First-principles data

When Sr₂Ru₂NiIrAs₄ (C222) ((010) biaxial strain, ε = -3.6%) is calculated with PET-OMat-S (machine-learned potential), the atomic volume is 19.6 Å³ per atom.
When Sc₂SbSe (P4/mmm) is calculated with DFT (r2SCAN), the atomic volume is 23.1 Å³ per atom.
We ran hybrid DFT (HSE06) on Ti₂IrCo₅ intermetallic (Amm2) and found that its atomic volume is 11.6 Å³ per atom.
We ran DFT (r2SCAN) on ordered Ta₀.₅Nb₀.₅Pd₂ (Pmmm) and found that its atomic volume is 15.6 Å³ per atom.
We ran MACE-MPA-0 (machine-learned potential) on CaAu₂ intermetallic (Imma) and found that its atomic volume is 23.0 Å³ per atom. In experiments on CaAu2 (Imma), the volume is 21.88 Å³/atom (diffraction).
When HfIr₂Ga intermetallic (I4/mmm) ((001) biaxial strain, ε = -0.8%) is calculated with r²SCAN+D3(BJ), the atomic volume is 15.3 Å³ per atom.
We ran SCAN+rVV10 on GeSi₅ (P3m1) and found that its atomic volume is 20.3 Å³ per atom.
We ran DFT (r2SCAN) on Ga₅BN₆ (P3m1) and found that its atomic volume is 10.5 Å³ per atom.
When Ca₂NiRh intermetallic (Immm) is calculated with DFT-PBEsol, the atomic volume is 18.9 Å³ per atom.
When the lanthanum zinc oxide La₂ZnO₂ (I4/mmm) is calculated with DFT (r2SCAN), the atomic volume is 22.0 Å³ per atom.
When the magnesium lanthanum titanium oxide MgLa₂TiO₆ (C2/m) is calculated with MACE-MPA-0 (machine-learned potential), the atomic volume is 12.4 Å³ per atom. In experiments on MgLa2TiO6 (P21/c), the volume is 12.10 Å³/atom (diffraction).
We ran PET-OMat-S (machine-learned potential) on TbCu₂Al₃ intermetallic (P6/mmm) and found that its atomic volume is 16.8 Å³ per atom.
When ordered MoGe₀.₂Si₀.₈ (P4/mmm) is calculated with DFT-PBEsol, the atomic volume is 14.0 Å³ per atom.
We ran DFT (r2SCAN) on NaCl-type CdSe and found that its atomic volume is 23.0 Å³ per atom. Measurements on CdSe (P63mc) find a volume of 28.05 Å³/atom (diffraction).
We ran DFT (r2SCAN) on AlInGaBSbAs₃ (Pm) and found that its atomic volume is 23.0 Å³ per atom.
We ran DFT (r2SCAN) on the barium platinum bismuth oxide BaPtBiO₆ (P312) (+1% [112̄0] uniaxial strain) and found that its atomic volume is 16.5 Å³ per atom.
When CrRh₃ intermetallic (Pm3̄m) is calculated with DFT (LDA), the atomic volume is 12.8 Å³ per atom.
We ran hybrid DFT (HSE06) on the copper fluoride CuF₃ (P6₃22) ((101̄0) biaxial strain, ε = -2%) and found that its atomic volume is 10.8 Å³ per atom.
When Li2InRhO4 (P2/m) is calculated with DFT-PBEsol, the atomic volume is 10.0 Å³ per atom.
We ran PET-OMAD-S (machine-learned potential) on the rubidium palladium telluride Rb₂PdTe₂ (Immm) and found that its atomic volume is 34.3 Å³ per atom.
When Hf4NbMoC6 (C2/m) is calculated with r²SCAN+SOC, the atomic volume is 11.8 Å³ per atom.
When the calcium magnesium phosphide CaMg₅P₄ (P3̄m1) is calculated with DFT (LDA), the atomic volume is 19.6 Å³ per atom.
When the gold arsenide AuAs (Cmcm) is calculated with DFT-PBEsol, the atomic volume is 21.2 Å³ per atom.
When TaPd2P2 (P-3m1) is calculated with DFT-PBEsol, the atomic volume is 15.4 Å³ per atom.
When the strontium arsenide Sr₂As (I4/mmm) is calculated with MACE-MPA-0 (machine-learned potential), the atomic volume is 33.5 Å³ per atom.
When Au₂HgSiS₃Te (Cm) is calculated with hybrid DFT (HSE06), the atomic volume is 26.4 Å³ per atom.
When the cadmium mercury sulfide Cd₅HgS₆ (P1) is calculated with r²SCAN+D3(BJ), the atomic volume is 21.1 Å³ per atom.
We ran hybrid DFT (HSE06) on Mg2Si (Fm-3m) (+2.4% uniaxial strain along [001]) and found that its atomic volume is 21.6 Å³ per atom. Measurements on unstrained Mg2Si (Fm-3m) find a volume of 21.22 Å³/atom (diffraction).
We ran MACE-MPA-0 (machine-learned potential) on the tungsten titanium carbide WTi₃C₄ (Pmm2) and found that its atomic volume is 10.7 Å³ per atom.
When Co2NbSi3 (P-4m2) is calculated with DFT-PBEsol, the atomic volume is 13.7 Å³ per atom.
We ran hybrid DFT (HSE06) on ScRhIn₅ intermetallic (P4/mmm) and found that its atomic volume is 21.8 Å³ per atom.
We ran PET-OMat-S (machine-learned potential) on TaRh₂ intermetallic (P6₃/mmc) and found that its atomic volume is 15.4 Å³ per atom.